Computed values

We ran HSEsol on cubic praseodymium dihydride and found that its V/N is 13.9 A^3/atom. As measured, PrH2 (Fm-3m) has a volume of 13.99 Å³/atom (diffraction). When MnPt in P4/mmm is calculated with optB86b-vdW, the V/N is 14.3 A^3/atom. In the lab, it shows a volume of 14.66 Å³/atom (diffraction). We ran B3LYP on LiFePO4 in Pnma and found that its V/N is 10.6 A^3/atom. Measurements on LiFePO4 (Pnma) find a volume of 10.39 Å³/atom (293 K, diffraction). We ran rev-vdW-DF2 on Nb2CuTl3Se12 in P2_1/c and found that its V/N is 26.5 A^3/atom. As measured, Nb2CuTl3Se12 (P21/c) has a volume of 26.09 Å³/atom (175 K, diffraction). We ran revTPSS on Ruddlesden-Popper Zr2Ba3S7 in P4_2/mnm and found that its V/N is 26.8 A^3/atom. As measured, it has a volume of 26.32 Å³/atom (153 K, diffraction). When HoRh in Pm-3m is calculated with OFR2, the V/N is 19.1 A^3/atom. When it is measured, the volume is 19.44 Å³/atom (diffraction). When Rh2S3 (rhodium(III) sulfide) in Pbcn is calculated with vdW-DF2, the V/N is 17.6 A^3/atom. Measurements on it find a volume of 15.54 Å³/atom (diffraction). We ran r2SCAN+rVV10 on KVO3 (potassium metavanadate) in Pbcm and found that its V/N is 15.2 A^3/atom. In the lab, it shows a volume of 15.87 Å³/atom (diffraction).